| formula | space group | system | experimental value | theory | remark | result |
|---|---|---|---|---|---|---|
| trigonal Sn₂AlAu | P3̄m1 | on the lattice of AuInSn2 | - | PBEsol | - | ⟨d_NN⟩ 2.917 Å; average distance from the Al site to its 8 nearest neighbors 3.037 Å |
| triclinic ordered Zr₀.₂₅Ti₀.₇₅O₂ | P1 | - | - | GFN1-xTB (tight binding) | doubtful: it relaxed to a cell whose proportions differ from the given one's by over 8% | harmonic mean of the directional hole effective masses 1.413 mₑ |
| cubic TaMg₇ | Fm3̄m | - | - | PBE | - | compression modulus 53 GPa |
| rhombohedral SnTi₂MnO₆ | R3 | - | - | PBEsol | - | formation enthalpy -2.38 eV/atom |
| orthorhombic thallium metavanadate (TlVO₃) | Pbcm | - | - | SevenNet-l3i5 (machine-learned potential) | without LO-TO splitting | top zone-centre optical mode 939 cm⁻¹ |
| CuInO2 | P3m1 | on the lattice of CuGaO2 | - | PBEsol | - | ⟨d_NN⟩ 1.960 Å; average distance from the In site to its 4 nearest neighbors 2.079 Å |
| zinc-blende gallium arsenide | F4̄3m | +2% uniaxial strain along [111] | unstrained GaAs (F-43m): highest zone-centre phonon = 269 cm⁻¹ (far-infrared ellipsometry) | vdW-DF-cx | without LO-TO splitting | top zone-centre optical mode 259 cm⁻¹ |
| NbP | I41md | - | C11 = 350 GPa (tetragonal non-centrosymmetric, single crystal, 77 K, ultrasound pulse-echo), C33 = 280 GPa (tetragonal, 1.8 K, ultrasound pulse-echo with density) | AM05 | - | polycrystalline shear modulus in the Voigt-Reuss-Hill approximation 113.8 GPa; Young's modulus E in the Hill approximation 288.3 GPa; elastic modulus C11 349.5 GPa; elastic modulus C12 168.8 GPa; elastic modulus C13 137.2 GPa; elastic modulus C33 280.8 GPa |
| tetragonal Ti₂SnCaO₆ | P4/mmm | - | - | MACE-MPA-0 (machine-learned potential) | - | compression modulus 184 GPa |
| trigonal EuGeSb₂ | P3m1 | - | - | PBEsol | - | formation enthalpy -0.04 eV/atom |
| ReSnS4 | - | sheet | - | r2SCAN | - | theoretical band-gap energy 0.00 eV |
| tetragonal ordered CdS₀.₅Te₀.₅ | P4̄m2 | - | - | PBE | - | atomic volume 30.6 A^3/atom |